Computed values

compound; space group; system; functional; remark; calculated smallest direct gap [eV]; lab value
trigonal zinc silicon nitride (ZnSiN₂); P3m1; +2% biaxial strain in the (10-10) plane; GW (G₀W₀@PBE); -; 1.796; -
MgO; Fm-3m; -1% biaxial strain in the (001) plane; GW (G₀W₀@PBE); -; 7.296; unstrained MgO (magnesia, Fm-3m): band gap = 7.8 eV
zinc-blende boron monoarsenide; -; +0.75% biaxial strain in the (001) plane; GW (G₀W₀@PBEsol); -; 3.975; unstrained BAs (zinc blende, F-43m): smallest direct gap = 4.12 eV (300 K, spectroscopic ellipsometry)
tetragonal strontium dicarbide (SrC₂); I4/mmm; on the lattice of CaC2; GW (G₀W₀@PBE); -; 3.812; -
trigonal lithium zirconium nitride (Li₂ZrN₂); P3̄m1; +1% uniaxial strain along [11-20]; LDA; -; 2.359; -
tetragonal AlB₂N₂P; I4̄m2; -2.4% biaxial strain in the (001) plane; r²SCAN; -; 1.412; -
Ba2CuO2Cl; R-3m; -; GLLB-SC; -; 5.029; -
antifluorite dilithium selenide; -; +1% uniaxial strain along [111]; GW (G₀W₀@PBE); -; 5.040; -
wurtzite SiGe; P6₃mc; -2.4% biaxial strain in the (0001) plane; HSE06@PBE; -; 1.540; -
cubic zinc(II) oxide (ZnO); F4̄3m; -; GW (G₀W₀@PBE); -; 1.797; band gap = 3.27 eV (zinc blende)
cubic boron nitride (BN); F4̄3m; at 2 GPa; HSE; -; 10.56; BN (hexagonal (h-BN), P63/mmc): smallest direct gap = 6.45 eV (film, doped, 300 K, photocurrent excitation spectroscopy)
rhombohedral NaNCO; R3m; +2% biaxial strain in the (0001) plane, other dimensions held; HSE06@PBE; -; 6.076; -
zinc-blende aluminium phosphide; -; +3% biaxial strain in the (001) plane, other dimensions held; HSE06@PBE; -; 3.514; unstrained AlP (F-43m): smallest direct gap = 3.62 eV
2H-carborundum; -; at 4 GPa; GW (G₀W₀@PBE); -; 5.038; SiC (cubic, F-43m) at ambient pressure: smallest direct gap = 6.0 eV (300 K)
Ga2AlP2N; I-4m2; -; HSE06@PBE; -; 1.508; -
cubic zinc telluride (ZnTe); F4̄3m; -0.5% biaxial strain in the (111) plane; r2SCAN+rVV10; -; 1.897; unstrained ZnTe (sphalerite, F-43m): band gap = 2.25 eV (at Γ)
antifluorite dirubidium selenide; Fm3̄m; -; HSE; -; 3.123; -
hexagonal lanthanum oxysulphide; -; -; HSE06@PBE; -; 4.849; -
Ga2PSb; P-4m2; -; GGA-PBE; doubtful: the gap is so narrow that the bands may be crossed or inverted; 0.143; -
tetragonal AlBAs₂; P4̄m2; -; WC; -; 0.595; -
c-boron monophosphide; -; -2% uniaxial strain along [111]; GGA-PBE; -; 3.195; BP (F-43m): smallest direct gap = 4.25 eV (film, photo- and electroreflectance)
tetragonal AlGa₂InAs₄; P4̄m2; -; GW (G₀W₀@PBE); -; 1.100; -
wurtzite GaN; P63mc; -; GW (G₀W₀@PBE); -; 3.118; band gap = 3.4 eV (wurtzite, optical)
trigonal ZnBeS₂; P3m1; -3% biaxial strain in the (0001) plane; HSE06@PBE; -; 4.255; -
wurtzite zinc(II) sulfide; -; +1% biaxial strain in the (0001) plane; HSE; -; 3.538; unstrained ZnS (2H, P63mc): band gap = 3.91 eV (2 K, gap at Gamma)
zinc-blende AlAs; F-43m; at 2 GPa; HSE06@PBE; -; 3.040; AlAs (zincblende, F-43m) at ambient pressure: smallest direct gap = 3.02 eV (300 K, earlier measurement quoted from literature)
tetragonal SnGeO₄; I4̄m2; -; HSE06@PBE; -; 3.615; -
hexagonal LaCl3; P63/m; -1.5% biaxial strain in the (0001) plane; HSE; -; 5.840; unstrained LaCl3 (P63/m): optical gap = 6.53 eV (10 K, luminescence excitation spectrum)
tetragonal perovskite lead titanium oxide; -; +1.6% biaxial strain in the (001) plane; HSE; -; 3.242; -
rhombohedral gallium sesquisulfide (Ga₂S₃); R3̄c; -; PBE0@PBE; -; 2.386; Ga2S3 (Cc): band gap = 2.8 eV
tetragonal HgMgS₂; P4̄m2; -; GGA-PBE; -; 1.078; -
B1 magnesium sulphide; -; -; WC; -; 3.708; -